First-principles data

According to PBE, KNaTe in F-43m has a volume of 40 Å³/atom. Experiment gives KNaTe (Pnma) a volume of 33.78 Å³/atom (diffraction).
At the rev-vdW-DF2 level, ReAg<sub>2</sub>Cl<sub>6</sub> in R-3 shows a largest spin moment on one atom of 2.261 μB.
At the HSE06@PBE level, a sheet of PbSnBr4 in C2/m (2 layers) shows a calculated smallest direct gap of 3.221 eV.
According to PBEsol, a (11-20)-oriented nickel disilicide surface in P-3m1 (5.7 Å film) has a work function of 4.6 eV. Experiment gives NiSi2 (Fm-3m) a work function of 5.03 eV.
According to LDA, a (010)-oriented Hf<sub>2</sub>CN surface in Pmmn (6.8 Å film) has a density of states within about 0.2 eV of the Fermi level of 0.209 states/eV per atom.
At the PBE level, the (010) surface of sinoite (disilicon dinitride oxide) (5.5 Å film) shows an electron affinity of 3.7 eV.
At the PET-OMat-S+D3(BJ) (machine-learned potential) level, Y2Se3 in R-3m shows a volume of 28 Å³/atom.
At the PBE level, a bismuth atom occupying a molybdenum lattice site (site 1 of 3) in TiMoN<sub>2</sub> in P-6 (1 in 9) shows a lattice constant a of 5.128 Å, a lattice constant c of 5.806 Å, a mean distance from the doped site to its 6 nearest neighbours of 2.364 Å and a change in volume per atom of 4.048 %.
At the PBE level, the (100) surface of Al5NP4 in Imm2 (7.5 Å film) shows a surface energy of 0.8 J/m2.
At the SevenNet-0 (machine-learned potential) level, a neutral Al-on-Sc antisite in Sc2AlN3 in I4/mmm (30-atom cell, from the pure elements) shows a defect formation energy of 1.6 eV.
At the HSE06@PBE level, a (10-10)-oriented wurtzite cadmium(II) sulfide surface in P6<sub>3</sub>mc (7.3 Å film) shows a calculated smallest direct gap of 2.467 eV. Experimentally, bulk CdS (greenockite, P63mc) has a band gap of 2.4 eV.
At the PBE0@PBE level, a (001)-oriented barium metagermanate surface in P2<sub>1</sub>2<sub>1</sub>2<sub>1</sub> (6.4 Å film) (remark: doubtful: the k-mesh, or the interpolation on it, may be too coarse) shows an electron affinity of 1.0 eV.
According to WC, the (010) surface of SnPbSTe in Cm (8.8 Å film) has an ionization energy of 4.6 eV.
At the r²SCAN level, RbAu4In2 in I4/mcm (remark: doubtful) shows a density of states within about 0.4 eV of the Fermi level of 0.313 states/eV per atom.
According to PBE, In<sub>2</sub>AlP<sub>2</sub>As in P3m1 has a mean electron mass of 0.05 m_e.
According to PBEsol, a silicon atom occupying an aluminum lattice site (next to 3 Ni) in NiCuAl<sub>4</sub> in P3m1 (1 in 16) has a density of states within about 0.4 eV of the Fermi level of 0.374 states/eV per atom.